crystal & symmetry & system & functional & remark & result & experiment \\
\hline
TlAs$_2$O$_6$ & No. 162 & temperature: 300 K & DFT (r2SCAN) & - & median v$_g$ (heat carriers, highest-κ direction) 2.1 km s⁻¹; median lifetime of phonons carrying heat along the best-conducting direction 3.7 ps & - \\
Ca$_2$Hf$_3$O$_8$ & No. 12 & - & DFT (r2SCAN) & - & per-axis rms displacement of Ca atoms from equilibrium at 0 K 0.047 angstrom; per-axis rms displacement of Hf atoms from equilibrium at 0 K 0.029 angstrom; per-axis rms displacement of O atoms from equilibrium at 0 K 0.054 angstrom & - \\
Cu$_2$MnGeTe$_2$S$_2$ & No. 5 & temperature: 300 K & DFT (r2SCAN) & - & frequency below which phonons contribute 50% of κ$_L$ in 100 nm grains 42 1/cm; frequency below which phonons contribute 90% of κ$_L$ in 100 nm grains 81 1/cm & - \\
GeF$_3$ & No. 225 & p-type carriers & r2SCAN+SOC & - & S (900 K, doping 1e+18 cm⁻³) 791 μV/K; S (900 K, doping 1e+19 cm⁻³) 592 μV/K; S (900 K, doping 1e+20 cm⁻³) 394 μV/K; S (900 K, doping 1e+21 cm⁻³) 192 μV/K & - \\
YHSe & No. 187 & mobile electrons & HSE06+SOC & - & max. power factor/τ (Seebeck magnitude ≥ 100 μV/K, T = 300 K) 2.4 ×10¹⁰ W/(m K² s); max. power factor/τ (Seebeck magnitude ≥ 100 μV/K, T = 600 K) 6.9 ×10¹⁰ W/(m K² s) & - \\
GeV$_2$O$_6$ & No. 2 & temperature: 300 K & r2SCAN+U & - & size of cubic forces relative to harmonic forces in per cent for classical thermal motion 14; Γ$_{4ph}$ as a percentage of Γ$_{total}$ for heat-carrying phonons 4; percentage of lattice thermal conductivity from wave-like tunnelling 3 & - \\
monazite-type calcium selenate & - & p-type carriers & HSE06+SOC & The holes are so heavy that they may hop rather than move in bands, which the calculation assumes & S (900 K, doping 1e+18 cm⁻³) 863 μV/K; S (900 K, doping 1e+19 cm⁻³) 664 μV/K; S (900 K, doping 1e+20 cm⁻³) 466 μV/K; S (900 K, doping 1e+21 cm⁻³) 268 μV/K & - \\
bixbyite indium sesquioxide & - & mobile electrons & HSE06+SOC & - & S (900 K, doping 1e+18 cm⁻³) -444 μV/K; S (900 K, doping 1e+19 cm⁻³) -251 μV/K; S (900 K, doping 1e+20 cm⁻³) -93 μV/K & - \\
Ge$_7$Si$_9$ & No. 6 & - & DFT (r2SCAN) & - & ω$_{LO}$,max 492 1/cm & - \\
In(TeO$_3$)F & No. 14 & - & r2SCAN+rVV10 & - & atomic volume 14.3 Å³/atom & volume = 14.35 Å³/atom (293 K, diffraction) \\
CaTeO$_3$ (calcium tellurite) & No. 4 & - & DFT (r2SCAN) & - & specific heat at constant volume at 298 K 0.459 kJ/(kg K) & - \\
3R-Nb$_2$CS$_2$ & - & - & r2SCAN+rVV10 & - & largest phonon frequency in the Brillouin zone 603 1/cm; centroid of the phonon DOS 304 1/cm; Debye temperature from the mean phonon frequency 582 K; width of the widest forbidden frequency range between phonon bands 146 1/cm; zero-point energy (ZPE) 56.5 meV atom⁻¹; specific heat at constant volume at 298 K 0.391 kJ/(kg K) & - \\